Computed values

## MnTeF (P3m1), fixed MnSeF cell
r²SCAN+SOC results
N(E) within ~0.2 eV of E_F: 0.262 states/eV per atom
maximum spin magnetic moment on a single atom: 4.306 μ_B
max. abs. orbital moment on a single atom: 0.011 μ_B

## Lu2NbPO8 (P-42m)
r²SCAN+D3(BJ) results
ΔH_f: -3.28 eV atom⁻¹

## In4AlP3Sb2 (Imm2)
r2SCAN meta-GGA results
calculated bandgap energy: 0.45 eV

## Pt4AgTiCu4 (Pmmm), at 20 GPa
DFT-LDA results
N(E) within ~0.2 eV of E_F: 0.479 states/eV per atom

## Ca2TlIO6 (R3)
HSE06 hybrid DFT results
unit-cell edge length a: 5.789 Å
unit-cell edge length c: 16.10 Å
crystallographic density D_x: 5.410 g/cc
average nearest-neighbor distance: 2.034 Å

## V3Co (Pm-3n)
TM results
N(E) within ~0.2 eV of E_F: 0.745 states/eV per atom

## Pd4Se (P-42_1c), +1.2% [001] uniaxial strain
r2SCAN meta-GGA results
wavenumber of the lowest-lying optical phonon at the Brillouin zone centre (negative if imaginary): 65.36 cm-1

## Fe2Co (I4/mmm), pressure: 16 GPa
DFT-LDA results
magnetization M: 2.22 Bohr magnetons per atom

## ordered Mo1.5W1.5Pt (C2)
DFT-LDA results
remark: doubtful: it includes the strain energy of another functional's geometry
excess enthalpy over a mechanical mixture of P2/m Mo3Pt and P2/m W3Pt: 0.511 meV atom⁻¹

## Zr2AgAl3 (R-3m)
r²SCAN+SOC results
atomic volume: 17.8 A^3/atom

## KMg4Sb3 (R-3m)
HSE06 hybrid DFT results
atomic volume: 30.6 A^3/atom

## Cl (Cmce), at 4 GPa
HSE06+D3 results
atomic volume: 22.7 A^3/atom
measured: Cl (Cmce) at ambient pressure: volume 28.35 Å³/atom (100 K, diffraction)